Computed values

## hcp indium
DFT-LDA results
volume: 25 Å3/atom
measured: In (I4/mmm): volume = 26.02 Å³/atom (diffraction)

## Al1 Cu1 Mo2 (No. 123)
r²SCAN+rVV10 results
volume: 14 Å3/atom

## Ca1 Ga1 Zn1 Zr1 (No. 216)
r2SCAN meta-GGA results
volume: 21 Å3/atom

## Co2 Cu1 Ti3 (No. 123), (001)-plane biaxial strain: +3%
DFT (PBEsol) results
volume: 13 Å3/atom

## As1 Ba1 Bi1 O1 Sr3 (No. 107)
DFT (PBEsol) results
volume: 30 Å3/atom

## Cu1 O8 Pt1 Ru2 (No. 71), (100)-plane biaxial strain: -0.5%
r2SCAN meta-GGA results
volume: 10 Å3/atom

## Ag3 K3 Sb2 (No. 166)
OFR2 results
volume: 30 Å3/atom

## Ir7 Os1 (No. 225)
r2SCAN meta-GGA results
volume: 14 Å3/atom